First-principles data

rSCAN run on ordered GaTe₀.₂₅Se₀.₂₅S₀.₅ (space group P3m1) finished: calculated minimum direct energy gap = 0.410 eV
GW (G0W0@PBE) run on B1 PbSe, initial structure: rock salt finished: calculated minimum direct energy gap = 0.668 eV [experimental value: smallest direct gap = 0.29 eV (rocksalt, 300 K, direct)]
r2SCAN meta-GGA run on InGaAsSb (space group P3m1) finished: calculated minimum direct energy gap = 0.161 eV
DFT (PBEsol) run on ordered ZrSn₀.₅Si₀.₅O₄ (space group Pmmm) finished: calculated minimum direct energy gap = 1.621 eV
B3LYP run on ZnLaSbO (space group P4/nmm) finished: calculated minimum direct energy gap = 0.966 eV
r2SCAN meta-GGA run on rock-salt SnTe (space group Fm-3m), 1.5 GPa (remark: doubtful: the gap is so narrow that the bands may be crossed or inverted) finished: calculated minimum direct energy gap = 0.034 eV [experimental value: SnTe (NaCl type, Fm-3m) at ambient pressure: band gap = 0.18 eV (at L)]
DFT (PBEsol) run on B1 KI finished: calculated minimum direct energy gap = 3.862 eV [experimental value: band gap = 6.3 eV]
WC run on TiO₂ (space group P4₂/nmc), at the lattice parameters of ZrO₂ finished: calculated minimum direct energy gap = 2.033 eV [experimental value: unstrained TiO2 (anatase, I41/amd): smallest direct gap = 3.5 eV]
WC run on Ta₂O₅ (space group Cmmm), under biaxial strain of +2.25% in the (001) plane finished: calculated minimum direct energy gap = 2.750 eV [experimental value: unstrained Ta2O5 (Amm2): band gap = 4.0 eV (powder, diffuse reflectance)]
HSE06@PBE run on anti-CdCl2-type Cs₂O (space group R-3m), 6 GPa finished: calculated minimum direct energy gap = 3.944 eV [experimental value: Cs2O (R-3m) at ambient pressure: smallest direct gap = 2.2 eV (powder, 4.2 K, optical absorption)]
HSEsol run on ordered Si₀.₅Ge₂.₅N₄ (space group Pm) finished: calculated minimum direct energy gap = 3.676 eV
PBE+D3 run on BiI₃, nanosheet finished: calculated minimum direct energy gap = 2.690 eV
r2SCAN+D3(BJ) run on CuLiCl₂ (space group R-3m), 3 GPa finished: calculated minimum direct energy gap = 3.166 eV
DFT (PBE) run on Ge2Y2Te5 (space group P-3m1) finished: calculated minimum direct energy gap = 0.905 eV
DFT (PBEsol) run on CeBaNaAsO₆ (space group F-43m), under biaxial strain of -1.5% in the (001) plane finished: calculated minimum direct energy gap = 1.871 eV
DFT-LDA run on wurtzite ZnS (space group P63mc) finished: calculated minimum direct energy gap = 1.960 eV [experimental value: band gap = 3.91 eV (2H, 2 K, gap at Gamma)]